Computed values

Compound & Space group & Case & Theory & Remark & Result & experiment \\
\hline
Mg$_3$Ag$_2$Ga$_9$ & Immm & Li substitutional on Ag (Li$_\text{Ag}$), 16.7% Li-doped & r2SCAN+SOC & - & mean density of states in a window of roughly ±0.4 eV centred on E$_F$ 0.270 states/eV per atom & - \\
MnAl & - & (100) film, about 8 Å thick (on the ordered crystal's own axes) & MS-PBEl & - & calculated electronic band gap 0.00 eV & - \\
CuAsSe & Pnma & (100) surface, 11.6 Å film & r2SCAN+SOC & doubtful: so small a gap may close between the k-points & calculated electronic band gap 0.03 eV & - \\
Mg$_5$Bi & P-62m & (10-10) facet, 9.6 Å thick film & HSE & - & electron work function 3.46 eV & - \\
Th$_5$Pb$_4$ & P6$_3$/mcm & Sn substitutional on Pb (Sn$_\text{Pb}$) (8-fold site), 1 out of 16 & GGA-PBEsol & - & mean density of states in a window of roughly ±0.4 eV centred on E$_F$ 0.896 states/eV per atom & - \\
BaPtSi$_3$ & I4mm & Pd substitutional on Pt (Pd$_\text{Pt}$), 1 out of 5 & HSE & doubtful: it includes the strain energy of another functional's geometry & ΔE$_{sub}$ 0.66 eV & - \\
PdTl$_2$Br$_2$Cl$_4$ & I4/mmm & (100) facet, 10.4 Å thick film & HSE & - & conduction band minimum below the vacuum level 5.77 eV & - \\
Ti$_2$CoCu$_3$Al$_2$ & Pm & neutral vacancy on the Ti sublattice (V$_\text{Ti}$) (next to 4 Al, 6 Cu and 4 Ti), supercell of 32 atoms & HSE & - & mean density of states in a window of roughly ±0.4 eV centred on E$_F$ 0.403 states/eV per atom & - \\
Ca$_2$MgAu & P4/mmm & - & r²SCAN & - & mean atomic volume 27.3 A^3/atom & - \\
full-Heusler MnCo$_2$Ge & - & In substitutional on Co (In$_\text{Co}$), 1 out of 16 & LDA & - & mean density of states in a window of roughly ±0.4 eV centred on E$_F$ 0.588 states/eV per atom; total spin magnetic moment of the cell 40.15 μ_B; highest spin moment of any atom 2.975 μ_B & - \\
CaIn$_2$Te$_3$S & C2 & - & GGA-PBEsol & - & harmonic average of the effective mass of holes over crystal directions 0.485 m0 & - \\
MgAgCl$_3$ & R-3 & - & GGA-PBEsol & doubtful & harmonic average of the effective mass of holes over crystal directions 1.895 m0 & - \\
Fe$_3$Pt$_2$Ni$_5$ & P4/mmm & - & SevenNet-0 (machine-learned potential) & - & mean atomic volume 12.1 A^3/atom & - \\
TaIrZn$_2$ & I-4m2 & - & r²SCAN & - & unit cell dimension a 4.231 Å; cell parameter along the c axis 6.598 Å; crystallographic density D$_x$ 14.17 g/cc; mean nearest-neighbor separation 2.683 Å; shortest interatomic distance 2.683 Å & - \\
Mg$_2$Y & I4$_1$/amd & (001) facet, 20.6 Å thick film & mBEEF & - & mean density of states in a window of roughly ±0.2 eV centred on E$_F$ 0.925 states/eV per atom & - \\
La$_2$AgCu$_3$Al$_4$ & P-4m2 & - & r²SCAN & - & mean density of states in a window of roughly ±0.4 eV centred on E$_F$ 0.599 states/eV per atom & - \\
Rh$_3$InPbS$_2$ & R-3m & - & AM05 & - & mean density of states in a window of roughly ±0.4 eV centred on E$_F$ 0.347 states/eV per atom & - \\
RhPtAl$_2$ & Cmmm & neutral Rh antisite on the Al site (Rh$_\text{Al}$), 32-site supercell, all Δμ = 0 relative to the elemental phases & WC & doubtful: it includes the strain energy of another functional's geometry & formation enthalpy 1.43 eV & - \\
Hf$_2$CuIn & I4/mmm & (100) facet, 4.4 Å thick film & r²SCAN & - & ionisation energy 4.09 eV & - \\
Ba$_3$SrNb$_2$O$_9$ & P-3m1 & Sc substitutional on Ba (Sc$_\text{Ba}$) (12-fold site), 1 out of 9 & WC & doubtful: it includes the strain energy of another functional's geometry & ΔE$_{sub}$ 2.06 eV & - \\
Ag$_2$HgGeS$_3$Te & Cm & - & HISS & - & calculated lowest direct bandgap 1.285 eV; harmonic average of the effective mass of holes over crystal directions 0.725 m0 & - \\
ordered Ta$_{0.5}$Nb$_{0.5}$WCo$_6$ & P3m1 & neutral vacancy on the W sublattice (V$_\text{W}$) (site 2 of 2), 48-site supercell, all Δμ = 0 relative to the elemental phases & BEEF-vdW & doubtful: it includes the strain energy of another functional's geometry & formation enthalpy 3.19 eV & - \\
Zr3TaC2N2 & R-3m & (11-20) surface, 4.8 Å film & GGA-PBEsol & - & electron work function 3.38 eV & - \\
ordered Hg$_{0.125}$Zn$_{0.875}$S$_{0.875}$Te$_{0.125}$ & Pm & - & r²SCAN & - & unit cell dimension a 6.805 Å; unit-cell parameter b 3.911 Å; cell parameter along the c axis 12.85 Å & - \\
BaAg$_5$Zn$_2$ & Immm & - & GGA-PBEsol & without LO-TO splitting & highest phonon wavenumber at q = 0 (without LO–TO splitting) 203 cm-1 & - \\
Ba2AuP & R-3m & neutral H interstitial, 28-atom cell, from the pure elements & r²SCAN & doubtful & formation enthalpy -0.10 eV & - \\
ytterbium dirhodium disilicide & I4/mmm & neutral vacancy on the Si sublattice (V$_\text{Si}$), 25-site supercell, all Δμ = 0 relative to the elemental phases & HSE & doubtful: it includes the strain energy of another functional's geometry & formation enthalpy 3.52 eV & - \\
wolframite-type ferrous tungstate & - & (001) facet, 9.8 Å thick film & BEEF-vdW & - & conduction band minimum below the vacuum level 5.91 eV & - \\
VSe2 & P63/mmc & sheet, 2 layers & r²SCAN & doubtful & electron work function 5.35 eV & VSe2 (P-3m1): work function = 5 eV (film, 1 layer, 300 K, synchrotron photoemission) \\
TaTi3Cu6Ga2 & Cm & - & r²SCAN & - & calculated electronic band gap 0.00 eV & - \\
MnCo$_2$Al$_3$ & P4/mmm & - & GGA-PBEsol & - & net magnetic moment μ 0.30 μB per atom & - \\
ZrTi4Ir & C2/m & Hf substituting for Ti (13-fold site), 1 in 24 & r²SCAN & - & mean density of states in a window of roughly ±0.4 eV centred on E$_F$ 1.026 states/eV per atom & - \\